AcBr2I (space group Cmcm), neutral Br interstitial, 24-atom cell; r2SCAN+D3(BJ); computed largest energy gap near the Fermi level: 1.877 eV; computed E_gap (HOMO-LUMO): 0.000 eV
Li7TaO6 (space group R3, #146); HSE; computed largest energy gap near the Fermi level: 6.085 eV; computed E_gap (HOMO-LUMO): 6.085 eV
Pb2CoWO6 (space group C2/m), V substituting for W, 1 in 4; r2SCAN+rVV10 (remark: not the ground state); computed largest energy gap near the Fermi level: 0.217 eV; computed E_gap (HOMO-LUMO): 0.000 eV
Ba2In2O5 (space group C2/m, #12); GW (G₀W₀@PBEsol); computed largest energy gap near the Fermi level: 2.939 eV; computed E_gap (HOMO-LUMO): 2.939 eV; vs lab value: Ba2In2O5 (Ima2): optical gap = 2.94 eV (at an unstated temperature, by diffuse reflectance spectroscopy, on a polycrystal)
wurtzite MgTe (space group P63mc, #186), Ir substituting for Mg (Ir_{Mg}), with 6.25% iridium; r²SCAN (remark: doubtful); computed largest energy gap near the Fermi level: 1.103 eV; vs lab value: undoped MgTe (β, wurtzite, P63mc): band gap = 3.49 eV (direct)
tetradymite-type Sb2SeTe2, As substituting for Se (As_{Se}), 1/13 substitution; r2SCAN+D3(BJ); computed largest energy gap near the Fermi level: 0.222 eV; computed E_gap (HOMO-LUMO): 0.000 eV; vs lab value: undoped Sb2SeTe2 (R-3m): band gap = 0.34 eV (296 K, optical transmission)
CaGa2SiN4 (space group I-42m, #121); MGGAC; computed largest energy gap near the Fermi level: 2.615 eV; computed E_gap (HOMO-LUMO): 2.615 eV
RhSnS (space group P-1), Sb substituting for S, 1 in 12; HSE; computed largest energy gap near the Fermi level: 0.245 eV; computed E_gap (HOMO-LUMO): 0.000 eV